compound  space group  system  method  result  lab value
Sr2Cu2O5  Pbam, #55  -  mBEEF  DOS within ~0.4 eV of E_F 0.440 states/eV per atom  -
TiAlPt10P2  I4/mmm, #139  -  optPBE-vdW  cell volume per atom 15.6 A^3/atom  -
BePb3Te3S  R3m  -  r2SCAN meta-GGA  crystallographic density D_x 6.320 g/cm³; average nearest-neighbor distance 2.553 Å; cell length a 8.617 Å; cell parameter along the c axis 12.82 Å; mean distance d_avg of the 4 nearest atoms from the Pb site 3.073 Å  -
Ti4Mo3  Cm, #8  -  r2SCAN meta-GGA  minimum distance from Mo to its nearest neighbors 2.584 Å; longest Mo–neighbour distance in the first coordination sphere 3.358 Å  -
MnP-type ruthenium monophosphide  -  at 8 GPa  DFT (PBEsol)  R(589 nm) 46.27 %; index of refraction at 589 nm 3.937; extinction coefficient at 589 nm 2.222; index of refraction at 193 nm 2.584; extinction coefficient at 193 nm 2.713  -
InRuO3  Pnma, #62  -  SevenNet-0 (machine-learned potential)  B_0 156 GPa  -
ilmenite-type zinc metasilicate  R-3, #148  -  HSE06 hybrid DFT  cell length a 4.749 Å; cell parameter along the c axis 13.83 Å; crystallographic density D_x 5.218 g/cm³; average nearest-neighbor distance 1.812 Å; minimum distance from Zn to its nearest neighbors 1.981 Å; longest Zn–neighbour distance in the first coordination sphere 1.981 Å  a = 4.746, c = 13.757 Å (ilmenite), density = 5.253 g/cm³ (ilmenite, X-ray density, powder X-ray diffraction)
RhGe  Pnma  +1.5% shear strain between [010] and [001]  r2SCAN meta-GGA  average nearest-neighbor distance 2.475 Å; minimum distance from Rh to its nearest neighbors 2.475 Å; longest Rh–neighbour distance in the first coordination sphere 2.557 Å  -
oxygen  I4/mmm, #139  at 2 GPa  r2SCAN+D3(BJ)  DOS within ~0.2 eV of E_F 0.366 states/eV per atom; Fermi velocity averaged over the Fermi surface 5.881 10⁵ m/s  -
Mg2MoO5  Cmcm  at 10 GPa  vdW-DF  theoretical energy gap 1.67 eV  -
Ba3NbFe2S9  P-3m1  at 1 GPa  r2SCAN meta-GGA  volumetric change -1.456 %  -
bismuth oxyselenide  I4/mmm, #139  -  HSE06 hybrid DFT  average electron effective mass 0.19 m₀  electron mass = 0.14 m_e (body-centred tetragonal, single crystal, in the basal plane, 10 K, ARPES)
Cd4SiGe3N8  P-4, #81  -  r2SCAN meta-GGA  hole effective mass (harmonic mean over directions) 1.153 m₀  -
Ba2Mg4GaSn3  P-4m2, #115  +0.5% uniaxial strain along [001]  v2-sregTM  DOS within ~0.2 eV of E_F 0.379 states/eV per atom  -
silver(I) selenide  Cmcm, #63  -  r2SCAN meta-GGA  cell volume per atom 22.9 A^3/atom  Ag2Se (P212121): volume = 19.80 Å³/atom (diffraction)
RhSn2  Fm-3m, #225  -  r2SCAN meta-GGA  B_0 114 GPa  -